Simulation summary

formula  space group  case  theory  remark  result  experiment
Ba2LaFeO6  Fm-3m  Rb substituting for Ba, 1 in 8  DFT-r2SCAN  not the ground state  calculated HOMO-LUMO gap 0.000 eV  -
Ga3VTi4(1 0 1) slab  I4/mcm, no. 140  d_slab = 11.0 Å  DFT-r2SCAN  doubtful  vacuum work function 3.93 eV  -
InSrN  -  (100)-oriented slab, ~10 Å thick, indexed on the ordered crystal's axes, outermost In replaced by Ag  DFT-r2SCAN  -  vacuum work function 3.02 eV  -
Y2Sb  -  (001) film, about 8 Å thick, with Er for the outermost Y  DFT (LDA)  -  electronic density of states near the Fermi level (within about 0.2 eV) 2.209 states/eV per atom; near-E_F spin polarization -74.00 %; maximum site-projected spin moment 2.511 μ_B  -
lead chloride  Fm-3m, no. 225  -  DFT (LDA)  -  calculated widest DOS gap near the Fermi level E_F 3.103 eV; calculated HOMO-LUMO gap 3.103 eV  PbCl2 (Pnma): band gap 4.86 eV (probably a direct gap, at an unstated temperature, from optical spectra, on microcrystals embedded in NaCl)
tantalum disulfide  R-3m, no. 166  Mg on the Ta site (MgTa), 1/8 substitution  DFT-r2SCAN  doubtful: it includes the strain energy of another functional's geometry  substitution energy E_sub 0.20 eV  -
ordered Sc0.2Al0.8N  Immm, no. 71  -  DFT-HSE06  -  hole eff. mass (directional harmonic avg.) 0.494 m_0  -
Al2GaN2As  P3m1, no. 156  Hg on the Al site (HgAl) (site 3 of 4), 1/16 substitution  rMS-RPBEl  -  electronic density of states near the Fermi level (within about 0.4 eV) 0.077 states/eV per atom  -